DFT results

Sc₄YMg in P4/mmm, (1 1 0) face, slab thickness = 9.4 Å
functional: DFT (r2SCAN)
work function Φ: 2.97 eV

Sr4Sb2N, (100) film, about 10 Å thick (on the ordered crystal's own axes), with As for the outermost Sb
functional: DFT (r2SCAN)
work function Φ: 3.29 eV

Mn₃Ta₂Si in P6₃/mmc, (101̄0) face, slab thickness = 8.3 Å
functional: DFT (PBEsol)
work function Φ: 4.61 eV

AlB2-type yttrium diboride, (101̄1) face, slab thickness = 6.8 Å
functional: SG4
work function Φ: 3.26 eV

Al₃PdIr₂Zr₃, (101̄0) slab, ~12 Å thick, indexed on the ordered crystal's axes, outermost Zr replaced by Hf
functional: DFT (PBEsol)
work function Φ: 4.21 eV

indium bismuthide, (010) slab, ~8 Å thick, indexed on the ordered crystal's axes, outermost In replaced by Ga
functional: DFT (r2SCAN)
work function Φ: 4.24 eV

Nb2W3Mo4 in P-3m1, (0001) surface, 16.6 Å film
functional: hybrid DFT (HSE06)
work function Φ: 4.07 eV

wurtzite manganese(II) selenide, (101̄0) face, slab thickness = 3.6 Å
functional: DFT (PBEsol)
remark: not the ground state
work function Φ: 4.22 eV

ZrCuSn in P63mc, (11-20) surface, 8.8 Å film
functional: DFT (PBEsol)
work function Φ: 4.29 eV

tetragonal cerium dicarbide in I4/mmm, (1 1 0) face, slab thickness = 7.9 Å
functional: hybrid DFT (HSE06)
work function Φ: 2.43 eV
observed: CeC2 (I4/mmm): work function 2.49 eV

θ-Ga₂Cu, (0 0 1) face, slab thickness = 5.8 Å
functional: r2SCAN+D3(BJ)
work function Φ: 4.53 eV

diyttrium carbide in P3̄m1, (112̄0) face, slab thickness = 5.3 Å
functional: DFT (PBEsol)
work function Φ: 2.94 eV
observed: Y2C (R-3m): work function 2.9 eV (polycrystal, photoelectron spectroscopy)

ZnCoHfSc in P4mm, (1 1 0) face, slab thickness = 9.0 Å
functional: hybrid DFT (HSE06)
work function Φ: 3.90 eV

Pd₂Co in C2/m, (0 0 1) face, slab thickness = 5.9 Å
functional: HSE03
work function Φ: 4.48 eV

ordered InTe₀.₂₅Se₀.₃₇₅S₀.₃₇₅, Se-site As (site 3 of 3) in a sheet, 1 out of 6
functional: DFT (r2SCAN)
remark: doubtful
work function Φ: 5.73 eV

SnAg₅Sc₆, (001) slab, thickness ≈ 7 Å, indexed as {110} in the underlying cubic cell
functional: DFT (r2SCAN)
work function Φ: 3.71 eV